Calculated properties

When cesium platinum sulfide (Cs₄PtS) (space group #123) is calculated with HSE06, the calculated direct band gap is 2.19 eV, the calculated band-gap energy (incl. SOC) is 1.79 eV and the calculated lowest direct energy gap with spin–orbit effects is 1.79 eV.
In the lab, Mg0.5Zn0.5O (alloy) shows a band gap of 4.5 eV (film, metastable solid solution). In the lab, Mg0.5Zn0.5O (alloy, P63mc) shows a band gap of 4.5 eV (film). We ran GW (G0W0 from r²SCAN) on ordered Mg₀.₅Zn₀.₅O (space group #166) and found that its calculated direct band gap is 5.71 eV, its quasiparticle weight at the valence band maximum is 0.79, its quasiparticle renormalization factor Z at the CBM is 0.84, its calculated band-gap energy (incl. SOC) is 5.27 eV and its calculated lowest direct energy gap with spin–orbit effects is 5.70 eV.
When Ca5 Mn3 O24 Ti5 Y3 (space group #1) is calculated with r²SCAN+U, the calculated direct band gap is 0.76 eV.
When Rb4Mo5O15(SeO3)2·2H2O (space group C2) is calculated with r2SCAN, the calculated direct band gap is 3.12 eV.